{"formula": "Ba3SrPd4Te4", "sg": "C2", "case": "+0.75% biaxial strain in the (010) plane", "xc": "r2SCAN", "average volume per atom [Å^3/atom]": 29}
{"formula": "Ti2W3Ni", "sg": "C2, no. 5", "case": "at 2 GPa", "xc": "EAM (force field)", "remark": "doubtful", "average volume per atom [Å^3/atom]": 16}
{"formula": "CuSnCl3", "sg": "Pm, no. 6", "xc": "r2SCAN", "average volume per atom [Å^3/atom]": 27}
{"formula": "Mo5Ir3Ni2", "sg": "Cm, no. 8", "case": "at 10 GPa", "xc": "HSE12s", "average volume per atom [Å^3/atom]": 13}
{"formula": "beta-WSnO4", "xc": "r2SCAN", "average volume per atom [Å^3/atom]": 17, "experimental value": "WSnO4 (Pnna): volume 13.65 Å³/atom (diffraction)"}
{"formula": "NaGeBiTe3", "sg": "P3m1, no. 156", "case": "+2% uniaxial strain along [0001]", "xc": "PBEsol", "average volume per atom [Å^3/atom]": 30}
{"formula": "Cr3S4", "sg": "R-3, no. 148", "case": "at 4 GPa", "xc": "SevenNet-0 (machine-learned potential)", "average volume per atom [Å^3/atom]": 16, "experimental value": "Cr3S4 (C2/m) at ambient pressure: volume 15.71 Å³/atom (diffraction)"}
{"formula": "carbon ditelluride (CTe2)", "sg": "Pbcn, no. 60", "case": "-2.4% biaxial strain in the (001) plane", "xc": "rVV10", "average volume per atom [Å^3/atom]": 33}
{"formula": "NiRhCu6", "sg": "P4/mmm, no. 123", "xc": "PET-OMat-S (machine-learned potential)", "average volume per atom [Å^3/atom]": 12}
{"formula": "Zn3SiSe2F6", "sg": "P-3m1, no. 164", "xc": "SCAN+rVV10", "average volume per atom [Å^3/atom]": 16}
{"formula": "Pd4GeSi", "sg": "P4/mmm", "xc": "PET-OMat-S (machine-learned potential)", "average volume per atom [Å^3/atom]": 16}
{"formula": "CuVAl", "sg": "I4mm", "xc": "r2SCAN", "average volume per atom [Å^3/atom]": 13}
{"formula": "CaCu2O3", "sg": "Pmmn, no. 59", "xc": "SG4", "average volume per atom [Å^3/atom]": 12}
{"formula": "RbMg4PAs2", "sg": "P4/mmm, no. 123", "xc": "OFR2", "average volume per atom [Å^3/atom]": 25}
{"formula": "BaAgAl3", "sg": "I4mm, no. 107", "xc": "HSEsol", "average volume per atom [Å^3/atom]": 23}
{"formula": "In4AsSb3", "sg": "I-42m", "xc": "HSE06", "average volume per atom [Å^3/atom]": 33}
{"formula": "Ba2Bi2O5", "sg": "Ima2, no. 46", "case": "-4.5% biaxial strain in the (001) plane", "xc": "r2SCAN", "average volume per atom [Å^3/atom]": 19}
{"formula": "Ir2AgRu4", "sg": "Imm2, no. 44", "xc": "PET-OMAD-S (machine-learned potential)", "average volume per atom [Å^3/atom]": 14}
{"formula": "MoFe3", "sg": "Pm-3m, no. 221", "xc": "MACE-MPA-0 (machine-learned potential)", "average volume per atom [Å^3/atom]": 12}
{"formula": "MgPb3Se4", "sg": "P-43m, no. 215", "xc": "LDA", "average volume per atom [Å^3/atom]": 35}
{"formula": "Ti4AgAl5", "sg": "P4/mmm, no. 123", "case": "+0.8% uniaxial strain along [001]", "xc": "r2SCAN", "average volume per atom [Å^3/atom]": 16}
{"formula": "U2NiZnSn2", "sg": "P-6m2, no. 187", "case": "+3% biaxial strain in the (0001) plane", "xc": "SevenNet-l3i5 (machine-learned potential)", "average volume per atom [Å^3/atom]": 21}
{"formula": "Y3InS6", "sg": "Cmc2_1, no. 36", "case": "-1.5% uniaxial strain along [100]", "xc": "SevenNet-0 (machine-learned potential)", "average volume per atom [Å^3/atom]": 24}
{"formula": "Pt4S6SeTe", "sg": "P3m1", "xc": "rev-vdW-DF2", "average volume per atom [Å^3/atom]": 19}